According to optB88-vdW, Pt2Al3 (space group P-3m1) has an E_f of -1.03 eV/atom. As measured, it has a formation enthalpy of -475 kJ/mol (quoted from the de Boer and Pretorius compilations).

At the PET-MAD-S 1.6 (machine-learned potential) level, NbRu2Cu (space group Fm-3m) shows a lowest zone-center optical phonon frequency (negative if imaginary) of 156.3 cm⁻¹.

At the hybrid DFT (HSE06) level, TiCu3Ga4 (space group P4/mmm) (remark: without LO-TO splitting) shows a highest-frequency Γ mode without LO–TO splitting of 269 cm⁻¹.

At the DFT-PBEsol level, Zr3Hf2AlC2 (space group P3m1) shows a DOS near E_F (about ±0.2 eV) of 0.416 states/eV per atom, an arithmetic mean of the Voigt and Reuss shear moduli of 81.18 GPa, a Hill Young's modulus E_H of 202.1 GPa, an elastic stiffness coefficient c11 of 265.2 GPa, an elastic stiffness coefficient c12 of 84.07 GPa and an elastic stiffness coefficient c13 of 64.98 GPa.

According to DFT-PBEsol, Ag3AlGa2Se6 (space group P31m) has a Debye temperature from elastic constants of 209.1 K.

According to hybrid DFT (HSE06), ordered Rb2Te0.5Se0.5S2 (space group Cm) has a computed band gap of 2.04 eV.

At the r2SCAN+SOC level, Hf3Sc5In (space group Imm2) (remark: doubtful: it includes the strain energy of another functional's geometry) shows an E_f of -0.04 eV/atom.

At the RPA@r2SCAN level, CdB2SiO6 (space group R-3) shows an E_f of -2.48 eV/atom.

According to WC, RbLi2P (space group R-3m) has an elastic stiffness coefficient c13 of -0.05 GPa, an elastic stiffness coefficient c33 of 41.37 GPa, an elastic stiffness coefficient c44 of 5.65 GPa and a VRH Poisson's ratio of 0.223.

At the DFT (LDA) level, Cs2SiCl4Br2 (space group I4/mmm) shows a mean atomic volume of 27.8 A^3/atom.

According to rev-vdW-DF2, hafnium diselenide (space group R-3m) has a lowest zone-center optical phonon frequency (negative if imaginary) of 97.75 cm⁻¹.

At the DFT (r2SCAN) level, MgZn5S4Se2 (space group P3m1) (+2% biaxial strain in the (0001) plane) (remark: without LO-TO splitting) shows a highest-frequency Γ mode without LO–TO splitting of 384 cm⁻¹.

At the DFT (LDA) level, Mg3Hf4Zr2 (space group P-1) (remark: doubtful: it includes the strain energy of another functional's geometry) shows a mixing energy relative to MgZr2 and MgHf2 in the R-3m structure of 3.022 meV atom⁻¹.

At the DFT-PBEsol level, Ti2CoAl3 (space group R-3m) (at 4 GPa) shows a mean atomic volume of 14.1 A^3/atom.

At the hybrid DFT (HSE06) level, ordered Ga0.5Al0.5BN2 (space group Amm2) (+0.8% biaxial strain in the (001) plane) shows a computed smallest direct gap of 4.416 eV.

At the DFT (r2SCAN) level, MgAgInTe3 (space group Cm) (on the lattice of MgAgGaTe3) shows a lowest zone-center optical phonon frequency (negative if imaginary) of 19.94 cm⁻¹.

At the DFT-PBEsol level, Ga4Al2P3As3 (space group P-4m2) (+3% uniaxial strain along [100]) shows a total energy per atom referenced to zero strain of 6.914 meV atom⁻¹ and a σ_uniaxial (tensile > 0) of 3.396 GPa.

At the DFT-PBEsol level, KNa2CdH5 (space group Immm) shows a static k value of 16.6.

At the hybrid DFT (HSE06) level, AuBe5-type ZrNi5 (remark: doubtful: the cells may be in different spin or electronic states, so their differences needn't come from the stated change) shows a DOS near E_F (about ±0.2 eV) of 0.288 states/eV per atom.

According to rSCAN, CsCdSb (space group P63/mmc) has an E_f of -0.49 eV/atom.

At the hybrid DFT (HSE06) level, Ac2O3 (space group P-3m1) (at 12 GPa) shows a lowest zone-center optical phonon frequency (negative if imaginary) of 92.46 cm⁻¹.

At the DFT-PBEsol level, FrCsTiCl6 (space group F-43m) (remark: doubtful) shows a directional harmonic mean hole mass ⟨1/m_h*⟩⁻¹ of 2.221 mₑ.

According to r2SCAN+D3(BJ)+SOC, MoSiSb (space group I4mm) has an E_f of 0.08 eV/atom.

At the DFT (r2SCAN) level, Zn5S2SeTe2 (space group I-4m2) shows a unit-cell parameter a of 4.075 Å, a unit-cell edge length c of 28.41 Å, a mass density of 5.105 g/cm³ and a mean distance to the closest neighbouring atom of 2.458 Å.

According to hybrid DFT (HSE06), Mo6CoCu (space group Pm-3) (remark: doubtful) has a maximum local spin moment of 2.249 μ_B.

According to evGW@r2SCAN, Cs2NaGaF6 (space group Fm-3m) has a computed band gap of 11.49 eV.

According to MACE-MPA-0 (machine-learned potential), LaCuAl2Ga (space group I4mm) (-3% biaxial strain in the (001) plane) (remark: without LO-TO splitting) has a highest-frequency Γ mode without LO–TO splitting of 288 cm⁻¹.

According to hybrid DFT (HSE06), ScY4N5 (space group I4/m) has a mean atomic volume of 13.9 A^3/atom.

At the DFT (LDA) level, silver gallium telluride (space group I-42d) (remark: doubtful: the gap is so narrow that the bands may be inverted) shows a directional harmonic mean hole mass ⟨1/m_h*⟩⁻¹ of 0.072 mₑ.

At the DFT-PBEsol level, ordered In0.25Ga0.5Al0.25Sb0.5As0.5 (space group Cm) (remark: doubtful: the gap is so narrow that the bands may be crossed or inverted) shows a computed band gap of 0.12 eV.

According to rSCAN, Ti6Si2As (space group P-62m) has a DOS near E_F (about ±0.2 eV) of 0.382 states/eV per atom.

At the MACE-MPA-0 (machine-learned potential) level, RbGdIn2I6 (space group R3) shows an E_f of -1.22 eV/atom.